DFT results

Within GGA-PBEsol, perovskite potassium zinc fluoride (uniaxial strain ε = -2% along [001]) is found to have a static permittivity of 9.5. Experimentally, unstrained KZnF3 (Pm-3m) has a static permittivity of 8.6 (single crystal, infrared reflectivity at room temperature).
Within GGA-PBEsol, YAlO3 in R32 (-3% uniaxial strain along [0001]) is found to have a static permittivity of 18.7. As measured, unstrained YAlO3 (phase not stated) has a static permittivity of 16 (77 K, at 10 GHz).
Within GGA-PBEsol, chalcopyrite MgSb2Si (remark: doubtful) is found to have a static permittivity of 14.8.
Within GGA-PBEsol, trigonal ordered AlP0.5As0.5 in P3m1 (under +3.6% shear between [1-100] and [0001]) is found to have a static permittivity of 11.1.